First-principles data

As measured, LaScO3 (perovskite, Pnma) has a density of 5.786 g/cm³ (from unit-cell volume). GGA-PBEsol gives hexagonal LaScO$_3$ in P6$_3$/mmc a density of 5.210 g/cm³, a mean distance to the nearest neighbour of 2.122 Å, a lattice constant a of 3.737 Å, a lattice constant c of 12.22 Å and a mean distance from the La site to its 6 nearest neighbours of 2.393 Å.
Experiment gives Mn2Sb (P4/nmm) a density of 7 g/cm³. GGA-PBEsol gives tetragonal Mn$_2$Sb in P4/nmm ((100)-layered antiferromagnetic order) a density of 8.643 g/cm³ and a mean distance to the nearest neighbour of 2.481 Å.
r²SCAN gives monoclinic CSi$_{11}$ in C2 a density of 2.455 g/cm³, a mean distance to the nearest neighbour of 2.168 Å, a lattice constant a of 11.71 Å, a lattice constant b of 5.251 Å, a lattice constant c of 7.437 Å and a β of the conventional cell of 108.3 °.
GGA-PBE predicts that orthorhombic Ti$_2$V$_3$Mo$_3$ in Pmm2 has a density of 7.375 g/cm³, a mean distance to the nearest neighbour of 2.617 Å, a lattice constant a of 3.100 Å, a lattice constant b of 4.494 Å, a lattice constant c of 8.672 Å and a mean distance from the Ti site to its 14 nearest neighbours of 2.894 Å.
GGA-PBEsol gives Ru2GeSi in P21/m a density of 9.034 g/cm³, a mean distance to the nearest neighbour of 2.448 Å, a lattice constant a of 5.824 Å, a lattice constant b of 2.981 Å, a lattice constant c of 6.413 Å and a β of the conventional cell of 90.55 °.
GGA-PBEsol predicts that tetragonal Pb$_3$Ti$_2$ZrO$_9$ in P4/mmm has a density of 8.219 g/cm³, a mean distance to the nearest neighbour of 2.128 Å, a lattice constant a of 4.017 Å, a lattice constant c of 11.93 Å and a mean distance from the Zr site to its 6 nearest neighbours of 2.046 Å.
r²SCAN gives tetragonal Zn$_4$CI$_4$ in I4/mmm a density of 6.270 g/cm³, a mean distance to the nearest neighbour of 2.634 Å, a lattice constant a of 5.048 Å, a lattice constant c of 16.24 Å and a mean distance from the Zn site to its first shell of neighbours of 2.366 Å.
GGA-PBEsol gives orthorhombic TiNiGeSi in Pmn2$_1$ a density of 6.407 g/cm³, a mean distance to the nearest neighbour of 2.409 Å, a lattice constant a of 3.838 Å, a lattice constant b of 5.561 Å, a lattice constant c of 5.033 Å and a mean distance from the Ti site to its 12 nearest neighbours of 2.796 Å.
GGA-PBE predicts that cubic AgOsCa$_2$O$_6$ in Fm$\bar{3}$m has a density of 5.680 g/cm³, a mean distance to the nearest neighbour of 2.135 Å and a lattice constant a of 8.216 Å.
DFT-LDA gives monoclinic Mg$_2$HgS$_2$Se in Cm a density of 4.571 g/cm³, a mean distance to the nearest neighbour of 2.453 Å, a lattice constant a of 13.46 Å, a lattice constant b of 4.095 Å, a lattice constant c of 5.708 Å and a β of the conventional cell of 115.1 °.
GGA-PBEsol gives cubic PdIn$_3$ in Pm$\bar{3}$m a density of 9.124 g/cm³, a mean distance to the nearest neighbour of 3.073 Å, a lattice constant a of 4.345 Å and a mean distance from the In site to its 12 nearest neighbours of 3.073 Å.
As measured, TlCl (Fm-3m) has a density of 6.37 g/cm³ (NaCl structure). As measured, TlCl (Fm-3m) has a = 6.3 Å (film). GGA-PBEsol predicts that rock-salt TlCl in Fm$\bar{3}$m has a density of 6.287 g/cm³, a mean distance to the nearest neighbour of 3.164 Å, a lattice constant a of 6.328 Å and a mean distance from the Tl site to its 6 nearest neighbours of 3.164 Å.
GGA-PBE gives half-Heusler MnPdSb ((001)-layered antiferromagnetic order) a density of 7.753 g/cm³ and a mean distance to the nearest neighbour of 2.701 Å.
GGA-PBE predicts that cubic ZnV$_2$Se$_4$ in Fd$\bar{3}$m has a density of 5.342 g/cm³, a mean distance to the nearest neighbour of 2.491 Å, a lattice constant a of 10.63 Å and a mean distance from the V site to its 6 nearest neighbours of 2.570 Å.
GGA-PBE gives Pt2NCl in P42 a density of 8.691 g/cm³, a mean distance to the nearest neighbour of 2.012 Å, a lattice constant a of 7.511 Å, a lattice constant c of 5.956 Å and a mean distance from the Pt site to its first shell of neighbours of 1.916 Å.
r²SCAN gives orthorhombic ReB in Cmcm a density of 16.18 g/cm³, a mean distance to the nearest neighbour of 2.031 Å, a lattice constant a of 2.986 Å, a lattice constant b of 9.113 Å, a lattice constant c of 2.972 Å and a mean distance from the Re site to its 7 nearest neighbours of 2.338 Å.